Calculated properties

[PET-OMat-S (machine-learned potential)] Ba₆O₁₅Pd₅ [R32]: volume per atom = 16.0 Å^3/atom
[r²SCAN] BrCs₂I₅K₄ [Amm2]: volume per atom = 49.0 Å^3/atom
[GFN1-xTB (tight binding)] TiO₂ (titanium dioxide) [P6₃/mmc]: volume per atom = 21.2 Å^3/atom [experiment: TiO2 (P42/mnm): volume = 10.39 Å³/atom (300 K, diffraction)]
[vdW-DF2] CdMoO₅Sr₂ [Immm]: volume per atom = 17.2 Å^3/atom
[r2SCAN+rVV10] AgHf₄Pt₃ [Pm]: volume per atom = 18.7 Å^3/atom
[MACE-MPA-0 (machine-learned potential)] NpRh2Ge2 [I4/mmm]: volume per atom = 17.8 Å^3/atom
[Vashishta (force field)] keatite (SiO2) [P43212], -3% uniaxial strain along [110]: volume per atom = 13.5 Å^3/atom [experiment: unstrained SiO2 (P41212): volume = 13.34 Å³/atom (diffraction)]
[rSCAN] B1 scandium monoselenide, (111) in-plane biaxial strain of -4.5%: volume per atom = 19.6 Å^3/atom [experiment: unstrained ScSe (Fm-3m): volume = 20.09 Å³/atom (diffraction)]
[PET-OMat-S (machine-learned potential)] Cu₂InRhSc₄ [R3̄m], P = 16 GPa: volume per atom = 16.2 Å^3/atom
[r²SCAN] AsBi₃Sb₂Y₆ [C2], +1.5% uniaxial deformation along [100]: volume per atom = 30.0 Å^3/atom
[PET-OMat-S (machine-learned potential)] MgC₂ (magnesium acetylide) [P4₂/mnm], (100) in-plane biaxial strain of +1.5%: volume per atom = 13.1 Å^3/atom
[PET-OMAD-S (machine-learned potential)] Sn4Si3Ge [P3m1], +1.5% biaxial strain in the (0001) plane: volume per atom = 27.8 Å^3/atom
[r²SCAN] Cs2CuIrCl6 [Fm-3m]: volume per atom = 24.6 Å^3/atom
[r2SCAN+D3(BJ)] Cu₂F₁₂Mg [P4̄m2], P = 2 GPa: volume per atom = 12.0 Å^3/atom
[rev-vdW-DF2] Ga₂HfO₆Zn [P6̄m2]: volume per atom = 11.8 Å^3/atom
[HSE] AgRuSr₂Zn₆ [C2/m]: volume per atom = 22.8 Å^3/atom
[r²SCAN] ZnP₂ (zinc diphosphide) [Pna2₁], P = 5 GPa: volume per atom = 18.5 Å^3/atom [experiment: ZnP2 (P41212) at ambient pressure: volume = 19.99 Å³/atom (diffraction)]
[GGA-PBEsol] CoAl3 [P63/mmc], +2.25% uniaxial strain along [0001]: volume per atom = 14.0 Å^3/atom
[r²SCAN] In₂Ir [Fddd], (001) in-plane biaxial strain of -1.5%: volume per atom = 19.6 Å^3/atom
[GGA-PBEsol] orthorhombic perovskite magnesium titanate: volume per atom = 9.8 Å^3/atom [experiment: MgTiO3 (R-3): volume = 10.26 Å³/atom (diffraction)]
[r²SCAN] AlCsTe₂ [Immm], P = 8 GPa: volume per atom = 31.2 Å^3/atom
[r²SCAN] ordered Hf₂.₅Zr₀.₅CP [Amm2]: volume per atom = 16.0 Å^3/atom
[r²SCAN] ordered YP₀.₈Sb₀.₂ [R3̄m], (101̄0) in-plane biaxial strain of -1.5%: volume per atom = 23.7 Å^3/atom
[r²SCAN] cubic CuF₆Zr: volume per atom = 16.1 Å^3/atom